Calculated properties

When monoclinic HfZrSn₂O₈ (space group Pm, #6) is calculated with PET-OMat-S (machine-learned potential), the lowest optical phonon at the zone centre (negative if imaginary) is 46.68 cm⁻¹.
We ran PET-OMat-S (machine-learned potential) on cubic TiAgCu₂ (space group Fm-3m, #225) and found that its volume is 14.3 Å³ per atom.
When NaCl-type YS (pressurized to 3 GPa) is calculated with PET-OMAD-S (machine-learned potential), the volume is 19.7 Å³ per atom. As measured, YS (Fm-3m) at ambient pressure has a volume of 20.65 Å³/atom (diffraction).
We ran r²SCAN on tetragonal CdHgTe₂ (space group P4/mmm, #123) (under uniaxial strain of +1.5% in the [001] direction, other dimensions fixed) and found that its computed band gap is 0.00 eV.
We ran rev-vdW-DF2 on rhombohedral GaAlO₃ (space group R3c, #161) and found that its volume is 9.3 Å³ per atom.
When trigonal Cu₂GaAlO₄ (space group P-3m1, #164) is calculated with GGA-PBE, the volume is 10.9 Å³ per atom.
We ran PET-OMAD-S+D3(BJ) (machine-learned potential) on rhombohedral Zn₂SeTe (space group R3m, #160) and found that its lowest optical phonon at the zone centre (negative if imaginary) is 41.14 cm⁻¹.
When monoclinic TaWTi₆C₈ (space group P2/m, #10) (-0.75% [010] uniaxial strain) is calculated with GGA-PBEsol, the lattice constant a is 5.301 Å, the lattice constant b is 3.031 Å, the lattice constant c is 10.15 Å, the density is 7.734 g/cm³, the mean distance to the nearest neighbour is 2.148 Å and the shortest distance from C to its first shell of neighbours is 2.136 Å.
When a nanosheet of PbF₂ is calculated with HSE06@PBE, the ionization potential is 8.07 eV.
When orthorhombic SrCaHf₂O₆ (space group Cmmm, #65) is calculated with PBE+U, the lowest optical phonon at the zone centre (negative if imaginary) is -100.5 cm⁻¹.
We ran DFT-LDA on LiAsSe2 (space group Cm) and found that its volume is 19.9 Å³ per atom. Experimentally, LiAsSe2 (Cc) has a volume of 21.74 Å³/atom (100 K, diffraction).
We ran SCAN on tetragonal FeNi (space group P4/mmm, #123) (lattice parameters set to FePt values) and found that its net magnetic moment is 1.90 μB per atom. Measurements on unstrained FeNi (alloy, Fm-3m) find a saturation moment per atom of 1.64 μB (magnetic induction).
We ran PBE+D3 on beta-BaCu₂S₂ and found that its computed band gap is 0.33 eV. Experimentally, BaCu2S2 (phase not stated) has a band gap of 2.3 eV.
We ran GGA-PBE on monoclinic Ag₃PO₄ (space group C2/c, #15) ((010) biaxial strain, ε = +2%) and found that its lattice constant a is 10.47 Å, its lattice constant b is 4.867 Å, its lattice constant c is 10.28 Å, its density is 5.932 g/cm³, its mean distance to the nearest neighbour is 1.832 Å and its shortest distance from P to its first shell of neighbours is 1.566 Å. In the lab, unstrained Ag3PO4 (P-43n) shows a density of 6.37 g/cm³.
When orthorhombic CsCdClI₂ (space group Pmmm, #47) ((010) biaxial strain, ε = +0.5%) is calculated with r2SCAN+D3(BJ), the computed smallest direct gap is 2.221 eV.
We ran GGA-PBEsol on rhombohedral AgLaNCl (space group R3m, #160) ((0001) biaxial strain, ε = +2%) and found that its volume is 20.1 Å³ per atom.
We ran SevenNet-l3i5 (machine-learned potential) on cubic VNiSi (space group F-43m, #216) and found that its bulk modulus is 265 GPa.
We ran GGA-PBEsol on trigonal Mg₂Zn₂S₃Se (space group P3m1, #156) ((0001) biaxial strain, ε = -0.8%) and found that its energy relative to the unstrained cell is 1.101 meV/atom and its mean in-plane stress, positive in tension is -0.936 GPa.
We ran GGA-PBE on orthorhombic In₄P₂BiSb (space group Pmm2, #25) and found that its density is 5.539 g/cm³, its mean distance to the nearest neighbour is 2.719 Å, its lattice constant a is 4.479 Å, its lattice constant b is 4.479 Å, its lattice constant c is 12.73 Å and its mean distance from the Bi site to its 4 nearest neighbours is 2.896 Å.
We ran Buckingham (force field) on TiO₂-II (space group Pbcn, #60) (under uniaxial strain of -3% in the [010] direction, other dimensions fixed) and found that its energy relative to the unstrained cell is 10.61 meV/atom and its uniaxial stress, positive in tension is -11.67 GPa.
We ran RPBE on orthorhombic Ag₅NiSn₂ (space group Pmm2, #25) (+0.8% [001] uniaxial strain) and found that its volume is 19.2 Å³ per atom.
When tetragonal GaAl₄P₅ (space group I-4, #82) is calculated with r2SCAN+D3(BJ), the computed band gap is 1.96 eV.
When tetragonal ZrGeO₄ (space group P-4m2, #115) is calculated with PBEsol+U (remark: doubtful), the hole mass (harmonic mean over directions) is 1.546 m_e.
When orthorhombic HfZr₃O₈ (space group C222, #21) (+3% (100) biaxial strain, out-of-plane dimension fixed) is calculated with GGA-PBE, the computed band gap is 3.79 eV.